Crystal & Symmetry & Functional & Result & experiment \\
\hline
CoNpF$_{6}$ & No. 166 & r2SCAN+U & magnetisation 0.47 T & - \\
Gd$_{7}$Rh$_{3}$ & No. 186 & r2SCAN & magnetisation 2.37 T; spin polarisation at Fermi level 49 % & - \\
Eu$_{2}$Si$_{5}$N$_{8}$ & No. 31 & r2SCAN & magnetisation 0.90 T & - \\
Ni$_{3}$InSnS$_{2}$ & No. 166 & r2SCAN & magnetisation 0.027 T; spin polarisation at Fermi level -8 % & - \\
Zr$_{3}$Fe$_{2}$In$_{3}$ & No. 189 & r2SCAN & magnetisation 0.18 T; spin polarisation at Fermi level 15 % & - \\
Fr$_{2}$LiGdBr$_{6}$ & No. 225 & r2SCAN+rVV10 & magnetisation 0.24 T & - \\
Sr3ScSn2O9 & P-3m1 & r2SCAN & magnetisation 0.057 T; spin polarisation at Fermi level -77 % & - \\
Mg$_{5}$Ni$_{6}$Al & No. 71 & r2SCAN & magnetisation 0.12 T; spin polarisation at Fermi level 8 % & - \\
CsInNpSe3 & P21/m & r2SCAN+rVV10 & magnetisation 0.21 T; spin polarisation at Fermi level 83 % & - \\
Li$_{4}$Ni$_{3}$Mn(PO$_{4}$)$_{4}$ & No. 6 & r2SCAN+U & magnetisation 0.12 T & - \\
Eu$_{3}$BN$_{3}$ & No. 123 & r2SCAN & magnetisation 2.20 T; spin polarisation at Fermi level 98 % & - \\
K3GdAt6 & C2 & r2SCAN+rVV10 & magnetisation 0.17 T & - \\
MnFe$_{2}$Zn & No. 123 & r2SCAN & magnetisation 2.00 T; spin polarisation at Fermi level -49 % & - \\
CoCuSb & No. 129 & r2SCAN & magnetisation 0.35 T; spin polarisation at Fermi level 1 % & - \\
Ni$_{5}$Pt$_{6}$As & No. 71 & r2SCAN & magnetisation 0.42 T; spin polarisation at Fermi level -64 % & - \\
Cr2AlSi3 & P4mm & r2SCAN & magnetisation 0.16 T; spin polarisation at Fermi level -89 % & - \\
K7Fe4Te8 & Cc & r2SCAN+rVV10 & magnetisation 0.13 T & - \\
La$_{4}$AlGe$_{3}$ & No. 25 & r2SCAN & magnetisation 0.003 T; spin polarisation at Fermi level -10 % & - \\
Zr2NiGa2 & C2/m & r2SCAN & magnetisation 0.067 T; spin polarisation at Fermi level -26 % & - \\
Tl$_{2}$MnUTe$_{4}$ & No. 10 & r2SCAN+rVV10 & magnetisation 0.31 T; spin polarisation at Fermi level 100 % & - \\
NaNpMo$_{2}$O$_{8}$ & No. 82 & r2SCAN+U & magnetisation 0.29 T & - \\
YNi$_{4}$Pt & No. 65 & r2SCAN & magnetisation 0.25 T; spin polarisation at Fermi level -49 % & - \\
MnAgTl2Br6 & R-3 & r2SCAN+U+rVV10 & magnetisation 0.16 T; spin polarisation at Fermi level 100 % & - \\
Ni2GaO4 & Fd-3m & r2SCAN+U & magnetisation 0.50 T; spin polarisation at Fermi level 100 % & - \\
La$_{2}$Mn$_{3}$Cu$_{9}$P$_{7}$ & No. 174 & r2SCAN & magnetisation 0.18 T; spin polarisation at Fermi level -5 % & - \\
SrInMoF$_{6}$ & No. 163 & r2SCAN+U & magnetisation 0.21 T & - \\
Sc$_{5}$Bi$_{3}$ & No. 193 & r2SCAN & magnetisation 0.091 T; spin polarisation at Fermi level 0.0 % & - \\
Mn3Si2Se6 & P-31c & r2SCAN & magnetisation 0.24 T & - \\
cubic inverse Heusler Mn$_{2}$RhSn & No. 216 & r2SCAN & magnetisation 0.050 T; spin polarisation at Fermi level -21 % & Mn2RhSn (inverse tetragonal Heusler, I-4m2): saturation moment per atom = 0.4925 μB (1.8 K, SQUID magnetometry) \\
Cr$_{3}$Se$_{3}$S & No. 8 & r2SCAN & magnetisation 0.86 T; spin polarisation at Fermi level 100 % & - \\
Ba$_{4}$As$_{3}$ & No. 220 & r2SCAN+rVV10 & magnetisation 0.016 T; spin polarisation at Fermi level -20 % & - \\
ThRu$_{2}$ & No. 227 & r2SCAN & magnetisation 0.028 T; spin polarisation at Fermi level 13 % & - \\